crystal  space group  system  method  remark  result  observed
WO3  P-421m  -  PBE  -  volume 14.3 Å³/atom  WO3 (P21/c): volume 13.22 Å³/atom (diffraction)
Au2In  P63/mmc  under 5 GPa  r2SCAN  -  density of states within about 0.2 eV of the Fermi level 0.228 states/eV per atom  -
ordered In0.5Al0.5N  Cm  ordering with Cm symmetry, 54% of pairs unlike  PBE+D3  doubtful: it includes the strain energy of another functional's geometry  energy relative to the P3m1 order -37.37 meV/atom  -
2H-GaAs  -  -  Tersoff (force field)  -  shear modulus (Hill average) 39.21 GPa; Young's modulus (Hill average) 99.87 GPa; energy relative to the zinc blende structure 0.00 meV/atom; Poisson's ratio (Hill average) 0.274; Vickers hardness (empirical estimate) 5.920 GPa; longitudinal speed of sound in a polycrystal 4.863 km/s  GaAs (F-43m): shear modulus 46.6 GPa, Young's modulus 117 GPa, Poisson's ratio 0.24, microindentation hardness 7.5 GPa, longitudinal speed of sound 5.09 km/s (298 K)
ScOBiS2  P4/nmm  -  MACE-MPA-0+D3(BJ) (machine-learned potential)  -  formation energy -1.73 eV/atom  -
Ga2Al4PAs5  P3m1  -  SCAN  -  calculated band gap 1.39 eV  -
Hg2TeO3  Pma2  under 1 GPa  PBE+D3(BJ)  -  volume 18.8 Å³/atom  Hg2TeO3 (Pma2) at ambient pressure: volume 19.69 Å³/atom (diffraction)
Sn2AlTaO6  P4/mmm  -  PBEsol  -  lattice constant a 3.923 Å; lattice constant c 7.773 Å; density 7.513 g/cm³; mean distance to the nearest neighbour 2.062 Å  -
ordered YSc2.5In0.5N4  P4/mmm  -  PBEsol  -  shear modulus (Hill average) 135.8 GPa; Young's modulus (Hill average) 330.6 GPa; elastic constant C11 366.7 GPa; elastic constant C12 99.91 GPa; elastic constant C13 111.1 GPa  -
ScAlN2  C2/m  -  r2SCAN  -  calculated smallest direct gap 2.181 eV  -
CdTe  -  -0.75% biaxial strain parallel to (001)  PBEsol  -  energy relative to the unstrained cell 0.498 meV/atom; mean in-plane stress, positive in tension -0.321 GPa  -
BAl5N6  P3m1  -  PBEsol  -  density 3.262 g/cm³; mean distance to the nearest neighbour 1.807 Å; lattice constant a 3.022 Å; lattice constant c 14.79 Å; mean distance from the B site to its 4 nearest neighbours 1.745 Å  -
HfSi3O8  P2/m  -  r2SCAN  -  electron effective mass 0.83 m_e  -
In3P2As  Cm  -  MACE-MPA-0 (machine-learned potential)  -  volume 27.6 Å³/atom  -
NbSi  Cmmm  -  PET-OMAD-S (machine-learned potential)  -  volume 15.5 Å³/atom  -
ZrTiSi2  P21/m  -  r2SCAN  -  density of states within about 0.2 eV of the Fermi level 0.266 states/eV per atom  -